Calculated properties

At the MACE-MPA-0 (machine-learned potential) level, TaZnCd2In3 (C2/m) shows a Voigt–Reuss–Hill shear modulus of 39.38 GPa, an E_VRH of 101.0 GPa, a VRH Poisson's ratio of 0.283, a longitudinal acoustic velocity (polycrystalline average) of 3.864 km s⁻¹, a transverse wave speed c_T in a polycrystalline solid of 2.125 km s⁻¹ and a θ_D^el of 251.0 K.
At the DFT (r2SCAN) level, 211 MAX phase Ti2AlC (-2% uniaxial strain along [1-100]) shows an avg. transverse strain ε_T of 0.344 %.
According to hybrid DFT (HSE06), Sn4GeTe5 (I4/mmm) (+3% uniaxial strain along [001], other dimensions held) has a theoretical bandgap of 0.3 eV.
At the hybrid DFT (HSE06) level, LaCrCl2F4 (I4/mmm) (spins alternating (101) planes) shows a magnetic moment per atom of 0.0 μB per atom.
According to DFT (PBEsol), rhombohedral Sr3NiO4 (R-3c, No. 167) (on the lattice of Ba3NiO4) has a magnetic moment per atom of 0.2 μB per atom.
According to WC, rhombohedral CsBr3 (R-3m, No. 166) (remark: doubtful: it relaxed to a cell whose proportions differ from the given one's by over 8%) has a theoretical lowest direct band-gap energy E_dir of 2.229 eV.
At the HSEsol level, cubic Co2AlSi (Fm-3m, No. 225) (spins alternating (001) planes) shows a magnetic moment per atom of 0.0 μB per atom.
At the optB86b-vdW level, cubic CaLaAuCd (F-43m, No. 216) shows a volume of 26 A^3/atom.
At the DFT-LDA level, Sr3HfFeRuO9 (P3m1) shows a magnetic moment per atom of 0.3 μB per atom.
At the DFT (PBEsol) level, cubic HfZrIrCo (F-43m, No. 216) (remark: not the ground state; without LO-TO splitting) shows a highest-frequency Γ mode without LO–TO splitting of 199 cm^-1.
According to MACE-MPA-0 (machine-learned potential), hexagonal Hf5Sb4 (P63/mcm, No. 193) has a volume of 22 A^3/atom.
According to DFT (r2SCAN), B2 CaO (at 2 GPa) has a volume of 12 A^3/atom. Measurements on CaO (Fm-3m) at ambient pressure find a volume of 13.92 Å³/atom (300 K, diffraction).